Calculated properties

| Compound | Space group | Case | Theory | Result | experimental value |
|---|---|---|---|---|---|
| FeAs2 | Pnnm | Rh substituting for Fe, 1 in 8 | PBEsol | cell length a 5.261 Å; unit-cell parameter b 5.935 Å; c-axis length 2.872 Å; mean distance between the dopant and its 6 nearest neighbours 2.436 Å; change in cell volume per atom 1.955 % | - |
| trigonal Ti₂NbCN₂ | P3̄m1 | (101̄0) facet, thickness t = 7.9 Å | PBE | vacuum work function 3.88 eV | - |
| monoclinic Hf₃S₄Se₂ | Cm | 2D sheet, 1-layer-thick film | PBEsol | VBM depth below vacuum 5.89 eV | - |
| tungstenite (tungsten(IV) sulfide) | P6₃/mmc | 2D sheet, 1-layer-thick film | vdW-DF-cx | VBM depth below vacuum 5.83 eV | WS2 (R3m): ionisation energy = 5.74 eV (film, 1 layer) |